| crystal | space group | system | functional | remark | work function [eV] | experiment |
|---|---|---|---|---|---|---|
| NbS2 | P63/mmc | sheet, 1 layer | LDA | - | 6.29 | - |
| CuAu2 | C2/c | (001) surface, 4.6 Å film | LDA | - | 5.71 | - |
| trigonal tellurium(10-11) slab | - | 12.8 Å slab | PBEsol | - | 4.67 | Te (A8, P3121): work function = 4.73 eV (thermionic) |
| W2GeSi3(010) slab | Amm2 | 9.2 Å slab | PBEsol | - | 4.48 | - |
| AlSb (aluminum antimonide) | - | (110) surface slab, roughly 8 Å in thickness, outermost Sb sites occupied by P | PBEsol | - | 5.02 | - |
| Ba4Sr(100) slab | I4/m | 10.8 Å slab | PBEsol | - | 2.36 | - |
| ZrN (zirconium mononitride) | P63/mmc | (10-10) surface, 8.2 Å slab | PBEsol | - | 3.44 | ZrN (Fm-3m): work function = 3.9 eV |
| TaCo3 | - | (0001) surface slab, roughly 10 Å in thickness, outermost Co sites occupied by Ag | PBEsol | - | 5.13 | - |
| BaCuRuAs2(100) slab | I-4m2 | 4.1 Å slab | r2SCAN+rVV10 | - | 4.31 | - |
| Nb2AlC MAX phase | P63/mmc | (10-10) surface, 13.5 Å film | r2SCAN | - | 4.02 | - |
| Ca2Cu(010) slab | Pnma | 4.1 Å slab | PBEsol | - | 2.78 | - |
| GaN (gallium(III) nitride) | - | (001) surface slab, roughly 8 Å in thickness, outermost Ga sites occupied by Ti | RPBE | - | 2.16 | - |
| NiSi (nickel monosilicide) | - | (001) surface slab, slab thickness of about 9 Å | LDA | - | 4.96 | - |
| LaFe2Si2(100) slab | I4/mmm | 4.1 Å slab | PBE | doubtful | 3.88 | - |
| Mg2PtSi(10-10) slab | P63/mmc | 7.4 Å slab | LDA | - | 3.84 | - |
| dhcp cobalt(0001) slab | P63/mmc | 6.0 Å slab | LDA | - | 5.39 | Co (hcp, P63/mmc): work function = 5.1 eV ((0001) face, 300 K, photoemission) |